DFT results

At the r2SCAN level, RbCdSbBr3Cl3 [P1] (-1.6% uniaxial strain along [100]) shows an a-axis length of 6.916 Å, a lattice parameter b of 7.077 Å, a c-axis lattice parameter of 7.408 Å, a crystal density of 3.486 g cm⁻³, a mean nearest-neighbour (NN) spacing of 2.756 Å and a d_min(Sb–first shell) of 2.641 Å.

According to HSE06, LiIn2SbTe2 [I-4m2] (-0.75% biaxial strain in the (110) plane) has an a-axis length of 4.561 Å, a c-axis lattice parameter of 19.33 Å, a crystal density of 5.067 g cm⁻³, a mean nearest-neighbour (NN) spacing of 2.776 Å, a d_min(Li–first shell) of 2.743 Å and a maximum first-shell bond length around lithium of 2.743 Å.

According to r2SCAN+D3(BJ), Bi2OS2 [P4/nmm] has an a-axis length of 3.945 Å, a c-axis lattice parameter of 13.91 Å, a crystal density of 7.639 g cm⁻³ and a mean nearest-neighbour (NN) spacing of 2.496 Å. Experiment gives Bi2OS2 (P4/nmm) a = 3.961, c = 13.802 Å (tetragonal layered, CeOBiS2 type, 300 K, synchrotron powder XRD).

At the r2SCAN level, ordered AlP0.25As0.75 [Amm2] (at 2 GPa) shows an a-axis length of 3.946 Å, a lattice parameter b of 7.892 Å, a c-axis lattice parameter of 11.16 Å, a crystal density of 3.476 g cm⁻³, a mean nearest-neighbour (NN) spacing of 2.398 Å and a d_min(As–first shell) of 2.419 Å.